{"formula": "CsCl-type iron monosilicide", "xc": "HSE06", "volume per atom [Å³/atom]": 9.9}
{"formula": "rock-salt cadmium sulfide", "sg": "Fm-3m, No. 225", "case": "+2% biaxial strain in the (001) plane", "xc": "PET-OMat-S (machine-learned potential)", "volume per atom [Å³/atom]": 21.4, "lab value": "unstrained CdS (F-43m): volume = 24.81 Å³/atom (diffraction)"}
{"formula": "InGaP2", "sg": "Cm", "xc": "PBEsol", "volume per atom [Å³/atom]": 22.6}
{"formula": "Mg2Cd3Se5", "sg": "I-4m2, No. 119", "xc": "r²SCAN", "volume per atom [Å³/atom]": 27.8}
{"formula": "Al7P3As3Sb", "sg": "R3m, No. 160", "xc": "r²SCAN", "volume per atom [Å³/atom]": 22.7}
{"formula": "PrFe2SiGe", "sg": "Cmcm, No. 63", "xc": "PBEsol", "volume per atom [Å³/atom]": 15.3}
{"formula": "Sn2HgZn3Te6", "sg": "P3m1", "xc": "MACE-MPA-0 (machine-learned potential)", "volume per atom [Å³/atom]": 35.7}
{"formula": "Al6N5P", "sg": "P31m, No. 157", "case": "+1.2% biaxial strain in the (0001) plane", "xc": "PET-OMAD-S (machine-learned potential)", "volume per atom [Å³/atom]": 11.9}
{"formula": "CrCuAl", "sg": "P4/nmm", "xc": "HSE06", "volume per atom [Å³/atom]": 12.4}
{"formula": "Fe2Al3Ga", "sg": "C2, No. 5", "case": "-1% biaxial strain in the (001) plane", "xc": "r²SCAN", "volume per atom [Å³/atom]": 12.4}
{"formula": "PtCo2Al", "sg": "I-4m2", "xc": "PBEsol", "volume per atom [Å³/atom]": 12.3}
{"formula": "InAl2NAs2", "sg": "Imm2", "xc": "r²SCAN+SOC", "volume per atom [Å³/atom]": 19.7}
{"formula": "GeSi7C2", "sg": "R3m, No. 160", "case": "-1% biaxial strain in the (0001) plane", "xc": "OFR2", "volume per atom [Å³/atom]": 16.1}
{"formula": "YTiF6", "sg": "Fm-3m", "xc": "LDA", "volume per atom [Å³/atom]": 17.0}
{"formula": "titanium disulfide", "sg": "P4_2/mnm, No. 136", "xc": "PET-MAD-S 1.6 (machine-learned potential)", "volume per atom [Å³/atom]": 19.5, "lab value": "TiS2 (C2/m): volume = 39.12 Å³/atom (diffraction)"}
{"formula": "ZrHf2O", "sg": "Cmmm, No. 65", "xc": "MACE-MPA-0 (machine-learned potential)", "volume per atom [Å³/atom]": 17.3}